Compound, Symmetry, Case, Theory, Remark, Average volume per atom [Å³ per atom], observed
HfMoCN, No. 156, (0001)-plane biaxial strain: +1.5%, DFT (PBEsol), -, 10.9, -
tungsten molybdenum nitride (WMo₂N₃), No. 187, -, SevenNet-l3i5 (machine-learned potential), -, 10.3, -
ZrTa5C6, P-3m1, -1% uniaxial strain along [11-20], DFT (PBEsol), -, 11.1, -
NaTl-type LiCd, -, -, r2SCAN meta-GGA, -, 18.5, -
berthierite (FeSb2S4), Pnma, +2.4% biaxial strain in the (001) plane, r2SCAN meta-GGA, -, 20.9, unstrained FeSb2S4 (Pnma): volume 21.77 Å³/atom (diffraction)
Mg₂YCSb, No. 123, -, PET-OMAD-S (machine-learned potential), -, 19.3, -
Hg, No. 191, -, DFT (PBE), -, 29.6, Hg (P21/c): volume 45.13 Å³/atom (diffraction)
MgSiSb₂, No. 123, -, DFT (PBEsol), -, 22.0, -
ordered In₀.₅Al₁.₅S₃, No. 8, -, r2SCAN meta-GGA, -, 20.2, -
As₃N₅, No. 44, (100)-plane biaxial strain: +2.4%, r2SCAN meta-GGA, -, 11.9, -
ZrWN2, P-6, -, SevenNet-l3i5 (machine-learned potential), -, 11.9, -
Ni₂AgCu₃ intermetallic, No. 6, -, PET-OMat-S (machine-learned potential), -, 12.4, -
fcc Nb, -, -, PET-MAD-S 1.6 (machine-learned potential), -, 18.9, Nb (Im-3m): volume 18.07 Å³/atom (diffraction)
Nb6InPb, Pm-3, +1.5% biaxial strain in the (001) plane, DFT (PBEsol), -, 18.6, -
Cd₃SeTe₂, No. 156, -, PBE+D3(BJ), -, 33.0, -
ordered W₀.₅Mo₀.₅SSe, No. 187, at 2 GPa, optB88-vdW, -, 19.1, -
Zn₃S₂Se, No. 156, (112̄0)-plane biaxial strain: +1.2%, DFT (PBE), -, 21.6, -
ScYAl2O6, P-3m1, -, r2SCAN meta-GGA, -, 11.1, -
Nd₃Fe₂CoAl₆ intermetallic, No. 166, -, DFT (PBE), -, 18.6, -
ZrPt₃Si₂Ge₂, No. 6, -, MACE-MPA-0 (machine-learned potential), -, 17.1, -
Zr₈Al₂C₃N₃, No. 164, -, DFT (PBEsol), -, 14.5, -
SrAl2SnO6, R32, -, rigid-ion Morse (force field), -, 10.5, -
Y2ScGaN4, R-3m, -, DFT (PBEsol), -, 12.3, -
zincblende ZnS, No. 216, -, PET-OMAD-S (machine-learned potential), -, 19.2, volume 19.84 Å³/atom (diffraction)
TlGaSeTe, P4mm, at 6 GPa, DFT (PBEsol), -, 22.1, -
sodium iron platinum oxide (Na₃Fe₃PtO₈), No. 166, -, DFT (PBE), "not the ground state; doubtful: the cells may be in different spin or electronic states, so their differences needn't come from the stated change", 11.8, -
ordered Al₂Te₀.₅Se₀.₅P, No. 42, at 6 GPa, DFT-LDA, -, 18.2, -
cadmium tin oxide (CdSn₅O₆), No. 8, at 10 GPa, PBE+D3(BJ), -, 14.7, -
LaScSi₂O₇, No. 5, (001)-plane biaxial strain: -2%, DFT (PBE), -, 12.8, -
HfMn₂Pd₉ intermetallic, No. 166, -, DFT (PBE), -, 15.5, -
Sn3Si5, C2/c, -3.6% uniaxial strain along [100], DFT (PBE), -, 25.2, -
ScSbO3, R3m, -, MACE-MPA-0 (machine-learned potential), -, 15.4, -